| Formula | Symmetry | expt. | Functional | Result |
|---|---|---|---|---|
| CrB-type scandium monosilicide | Cmcm, orthorhombic | a = 3.988, b = 9.882, c = 3.659 Å (powder, experimental cell quoted from ICSD 42946, on the paper's own axes) | PBE+D3 | lattice constant a 3.936 Å; lattice constant b 9.789 Å; lattice constant c 3.626 Å |
| rocksalt silver bromide | - | a = 5.77 Å (sodium chloride structure, 298 K) | AM05 | lattice constant a 5.706 Å |